Simulation summary

formula	symmetry	system	functional	remark	V/N [Å³ per atom]	expt.
NaAcSbH	No. 187	ε_[0001] = -1%, uniaxial	SevenNet-l3i5+D3(BJ) (machine-learned potential)	-	22	-
In5GaS8	I-4	at 2 GPa	HISS	-	22	-
In₃GaAl₂N₆	No. 156	(0001)-plane biaxial strain: +2.4%	PBEsol	-	13	-
Ga4SiO4	I-4	-	r2SCAN	-	15	-
Zn2SSe	P-4m2	-	r2SCAN	-	21	-
RbNaI2O6	Pm	-	HSE06	-	19	-
YRhGe₃	No. 107	-	LDA	-	18	-
Ca3Sc2Os	P4/mmm	-	r2SCAN+SOC	-	29	-
ScY₂LuO₆	No. 156	-	r2SCAN	-	13	-
MgV₂O₆	No. 12	ε_[100] = -3.6%, uniaxial	PBEsol	doubtful: a label or description may not fit the structure that was computed	13	unstrained MgV2O6 (C2/m): volume 11.28 Å³/atom (diffraction)
LaYCu₂Ge₂	No. 164	-	PBEsol	-	20	-
SrH₂	No. 225	-	r2SCAN	-	17	SrH2 (Pnma): volume 14.93 Å³/atom (293 K, diffraction)